In4YAs3N8 [P3m1] by MACE-MPA-0 (machine-learned potential) → lowest zone-center optical phonon frequency (negative if imaginary) -165.0 cm-1
InAg₇O₄ [C2/m] by MACE-MPA-0 (machine-learned potential) → mean atomic volume 19.0 Å^3/atom
yttria [R-3c] by PET-MAD-S 1.6 (machine-learned potential) (remark: without LO-TO splitting) → highest-frequency Γ mode without LO–TO splitting 581 cm-1; vs experiment: Y2O3 (Ia-3): highest zone-centre phonon 592 cm⁻¹ (powder, Raman)
wurtzite gallium(III) arsenide [P6₃mc], -2.4% uniaxial strain along [1-100] by PBEsol+D3(BJ) → lowest zone-center optical phonon frequency (negative if imaginary) 50.03 cm-1
Ti3PdSi4 [Pm], +1% biaxial strain in the (001) plane by r2SCAN meta-GGA → distance from Pd to its farthest first-shell neighbor 2.854 Å, perpendicular strain ε_⊥ along the (001) normal -1.445 %
ordered W₀.₇₅Mo₀.₂₅S₂ [Imm2], -1% uniaxial strain along [100] by PBE+D3(BJ) → distance from S to its farthest first-shell neighbor 2.410 Å, average transverse strain 0.169 %
HfZr₂NbSe₈ [R3m], at 4 GPa by GGA-PBEsol → mean atomic volume 19.6 Å^3/atom
Hg₃Se₂Te [Imm2] by GGA-PBE → density 7.509 g/cm^3, nearest-neighbor distance averaged over all atoms 2.742 Å, unit-cell parameter a 4.529 Å, cell parameter along the c axis 6.382 Å, ⟨d_NN⟩ (Hg site, 4-fold coordination) 2.771 Å